First-principles data

With r²SCAN, we obtain for Hf₂TaNbCr₂N₆ (C2) a calculated band gap of 0.00 eV.
Calculations on Sn_Se⁰ in SnSSe (C2) (36-site supercell) with PBE0 yield a calculated widest gap near the Fermi level of 2.571 eV and a calculated gap between filled and empty levels of 2.571 eV. In experiments on SnSSe (alloy, P-3m1), the band gap is 1.59 eV (nanostructure, diffuse reflectance).
Calculations on the (100) surface of Mg4ZnSe5 (I-4m2) (6.2 Å film) with GGA-PBEsol yield a surface energy of 0.51 J/m2.
Calculations on the Ni-Au compound NiAu₃ (P4/mmm) with AM05 (remark: doubtful: the average over energy may be far from the value at the Fermi level itself, and can even change the other way) yield a density of states within about 0.4 eV of the Fermi level of 0.966 states/eV per atom.
With r²SCAN, we obtain for Mn₃Ru₃ZnP₄ (manganese ruthenium zinc phosphide) (P6̄m2) a density of states within about 0.4 eV of the Fermi level of 0.453 states/eV per atom, a spin polarisation near the Fermi level of -10.03 % and a largest spin moment on one atom of 3.220 μB.
With vdW-DF-cx, we obtain for MoNi₂Si₃ (molybdenum nickel silicide) (Pmc2₁) a density of states within about 0.4 eV of the Fermi level of 0.268 states/eV per atom.
Calculations on Zn substituting for In (site 1 of 5) in In5Ga2AlN8 (P3m1) (1 in 20) with r²SCAN yield a lattice constant a of 3.379 Å, a lattice constant c of 22.21 Å, a mean distance from the doped site to its 4 nearest neighbours of 2.036 Å and a change in volume per atom of -0.949 %.
With PET-OMat-S (machine-learned potential), we obtain for the (110) surface of Sc-Zr-Ni compound Sc₄ZrNi₅ (P4/mmm) (8.8 Å thick film) a surface energy of 1.17 J/m2.
With GGA-PBEsol, we obtain for In_Zn in Mn₂RuZnN (manganese ruthenium zinc nitride) (P4/mmm) (1 out of 8) a density of states within about 0.4 eV of the Fermi level of 0.702 states/eV per atom, a net spin moment of the cell of 0.000 μB and a largest spin moment on one atom of 2.066 μB.
Calculations on a two-dimensional crystal of Cu₂MoSe₄ (copper molybdenum selenide) (P4̄2m) (1L) with optPBE-vdW (remark: doubtful: it includes the strain energy of another functional's geometry) yield a formation energy of -0.24 eV/atom.
With r²SCAN, we obtain for Ga_Al in Fe-Cu-Al compound FeCu₂Al₄ (I4/mmm) (1 out of 20) a lattice constant a of 4.052 Å, a lattice constant c of 11.69 Å, a mean distance from the doped site to its 11 nearest neighbours of 2.666 Å and a change in volume per atom of 0.018 %.
With TM, we obtain for the Ti-Pd compound Ti₅Pd (Cmmm) a formation energy of -0.16 eV/atom.
Calculations on the Sr-Zn compound SrZn₃ (R3̄m) with r2SCAN+SOC yield a density of states within about 0.2 eV of the Fermi level of 0.434 states/eV per atom and a mean Fermi velocity of 7.230 10⁵ m/s.
Calculations on the Y-Sc-Ag compound Y₃ScAg₂ (P4/mmm) with r²SCAN yield a formation energy of -0.19 eV/atom.
Calculations on BaSrZrTiO₆ (F4̄3m) with LAK (remark: doubtful: the cell and its end members may not have kept one structure) yield an energy of mixing from Ba2ZrTiO6 and Sr2ZrTiO6 in the Fm-3m structure of 5.593 meV/atom.
With SOGGA, we obtain for the (010) surface of Cd2Hg2ZnS5 (Cm) (8.1 Å film) (remark: doubtful: it includes the strain energy of another functional's geometry) a surface energy of 0.33 J/m2.